* NaGaSn2Cl6 (R3): HSE06 theoretical least direct gap 4.19 eV, theoretical band gap with spin-orbit coupling 3.94 eV, theoretical least direct gap with spin-orbit coupling 4.15 eV
* PtIrO4 (P2/m): HSE06 theoretical least direct gap 0.73 eV
* FrAu2As (Cmcm): HSE06 theoretical least direct gap 1.58 eV, theoretical band gap with spin-orbit coupling 1.46 eV, theoretical least direct gap with spin-orbit coupling 1.60 eV
* K5AgO2Se (P4/mmm): r²SCAN+rVV10 theoretical least direct gap 1.84 eV
* Ba2SrI6 (P-62m): HSE06 theoretical least direct gap 3.70 eV, theoretical band gap with spin-orbit coupling 3.34 eV, theoretical least direct gap with spin-orbit coupling 3.34 eV
* C11H14N2O6S (P21): HSE06 theoretical least direct gap 4.74 eV, theoretical band gap with spin-orbit coupling 4.74 eV
* Fr5PuO6 (C2/m): r²SCAN+rVV10 theoretical least direct gap 2.32 eV, theoretical band gap with spin-orbit coupling 1.71 eV
* AlSb (F-43m): HSE06 theoretical least direct gap 2.32 eV, theoretical band gap with spin-orbit coupling 1.54 eV, theoretical least direct gap with spin-orbit coupling 2.09 eV; vs experiment: smallest direct gap = 2.22 eV, band gap = 1.6 eV (zincblende, 0 K)